First-principles data

GGA-PBEsol gives SrCdF4 (space group P4/mmm) (remark: without LO-TO splitting) a top optical phonon of 376 cm-1.

GGA-PBE gives beta-K₂CO₃ (space group #15) (remark: without LO-TO splitting) a top optical phonon of 1372 cm-1.

PET-MAD-S 1.6+D3(BJ) (machine-learned potential) gives tetragonal Nb1 P1 (space group #109) (under biaxial strain of -3% in the (100) plane) (remark: without LO-TO splitting) a top optical phonon of 398 cm-1. In the lab, unstrained Nb1 P1 (I41md) shows a highest zone-centre phonon of 391 cm⁻¹ (single crystal, Raman at room temperature).

EAM (force field) predicts that orthorhombic Co1 Fe3 Ni5 Pt3 (space group #47) (remark: without LO-TO splitting) has a top optical phonon of 293 cm-1.

PET-OMAD-S+D3(BJ) (machine-learned potential) predicts that In5As3Sb2 (space group C2) (remark: without LO-TO splitting) has a top optical phonon of 226 cm-1.

PET-MAD-S 1.6 (machine-learned potential) predicts that tetragonal As1 H1 Li4 (space group #88) (remark: without LO-TO splitting) has a top optical phonon of 940 cm-1.

GGA-PBEsol gives cuprite (Cu₂O) (+2.4% (001) biaxial strain, out-of-plane dimension fixed) (remark: without LO-TO splitting) a top optical phonon of 612 cm-1. When unstrained Cu2O (Pn-3m) is measured, the highest zone-centre phonon is 79 meV (Γ4- (Γ15-) mode).

r²SCAN gives TiSi (space group Cmmm) (+1.5% biaxial strain in the (001) plane) (remark: without LO-TO splitting) a top optical phonon of 362 cm-1.

PET-OMat-S (machine-learned potential) predicts that B4N3P (space group P3m1) (remark: without LO-TO splitting) has a top optical phonon of 1105 cm-1.

GGA-PBEsol predicts that tetragonal ordered In₀.₅Al₀.₅P (space group #115) (under biaxial strain of -1% in the (001) plane) (remark: without LO-TO splitting) has a top optical phonon of 430 cm-1.

PET-OMat-S (machine-learned potential) predicts that Na3As (space group P63/mmc) (remark: without LO-TO splitting) has a top optical phonon of 201 cm-1.

GGA-PBEsol predicts that NaAu2 (space group Fd-3m) (-1% biaxial strain in the (001) plane) (remark: without LO-TO splitting) has a top optical phonon of 227 cm-1.

r2SCAN+D4 gives tetragonal Bi1 Li1 O2 (space group #99) (remark: doubtful; without LO-TO splitting) a top optical phonon of 498 cm-1.

DFT-LDA gives 1T-SnSe2 (space group P-3m1) (remark: without LO-TO splitting) a top optical phonon of 243 cm-1.

RPBE gives IrAl2 (space group P4/mmm) (+1.5% uniaxial strain along [110]) (remark: without LO-TO splitting) a top optical phonon of 363 cm-1.

SevenNet-l3i5 (machine-learned potential) gives orthorhombic Mn3 Ni3 Sn2 (space group #38) (remark: without LO-TO splitting) a top optical phonon of 296 cm-1.

RPBE gives cubic Ag1 Mo1 (space group #221) (remark: without LO-TO splitting) a top optical phonon of 165 cm-1.

GFN1-xTB (tight binding) gives orthorhombic ordered Ge₀.₃₇₅Si₀.₆₂₅ (space group #35) (under 6 GPa) (remark: without LO-TO splitting) a top optical phonon of 489 cm-1.

SevenNet-0+D3(BJ) (machine-learned potential) gives Al4TeSe2S (space group P3m1) (remark: without LO-TO splitting) a top optical phonon of 472 cm-1.

MACE-MPA-0 (machine-learned potential) predicts that orthorhombic O3 Pb2 Pd1 (space group #71) (remark: without LO-TO splitting) has a top optical phonon of 497 cm-1.

PET-OMat-S (machine-learned potential) gives tetragonal Co2 Ni1 Pt1 (space group #139) (remark: without LO-TO splitting) a top optical phonon of 241 cm-1.

MACE-MPA-0 (machine-learned potential) predicts that BaSrHfNbO6 (space group Pmmm) (remark: without LO-TO splitting) has a top optical phonon of 669 cm-1.

rigid-ion Morse (force field) predicts that monoclinic O4 Si1 Ti1 (space group #5) (remark: without LO-TO splitting) has a top optical phonon of 1066 cm-1.

GFN1-xTB (tight binding) predicts that orthorhombic ordered Sn₀.₂₅Si₀.₇₅ (space group #42) (under biaxial strain of -0.75% in the (010) plane) (remark: without LO-TO splitting) has a top optical phonon of 481 cm-1.

MACE-MPA-0 (machine-learned potential) gives Mn3Ru3In2C2 (space group P-4m2) (remark: without LO-TO splitting) a top optical phonon of 492 cm-1.

PBE+D3(BJ) predicts that t-Te (+1.5% shear, axes [1-100] and [0001]) (remark: without LO-TO splitting) has a top optical phonon of 129 cm-1. As measured, unstrained Te (trigonal, P3121) has a highest zone-centre phonon of 140 cm⁻¹ (300 K, Raman scattering).

PET-OMAD-S (machine-learned potential) predicts that hexagonal Au1 Pt1 (space group #187) (+2.25% (0001) biaxial strain, out-of-plane dimension fixed) (remark: without LO-TO splitting) has a top optical phonon of 149 cm-1.

GGA-PBEsol predicts that hexagonal P1 Ta1 (space group #187) (under biaxial strain of +2.4% in the (0001) plane) (remark: without LO-TO splitting) has a top optical phonon of 362 cm-1. In the lab, unstrained P1 Ta1 (I41md) shows a highest zone-centre phonon of 411 cm⁻¹ (single crystal, Raman at room temperature).

GGA-PBE gives rhombohedral B2 N1 P1 (space group #160) (+2% (0001) biaxial strain, out-of-plane dimension fixed) (remark: without LO-TO splitting) a top optical phonon of 948 cm-1.

PET-OMat-S (machine-learned potential) predicts that tetragonal Ce1 P2 Pd2 (space group #139) (remark: without LO-TO splitting) has a top optical phonon of 400 cm-1.

AM05 gives hexagonal Al1 Ba1 Si1 (space group #187) (remark: without LO-TO splitting) a top optical phonon of 420 cm-1.

PBE+D3(BJ) predicts that trigonal Te2 Zr1 (space group #164) (under biaxial strain of +0.75% in the (0001) plane) (remark: without LO-TO splitting) has a top optical phonon of 222 cm-1.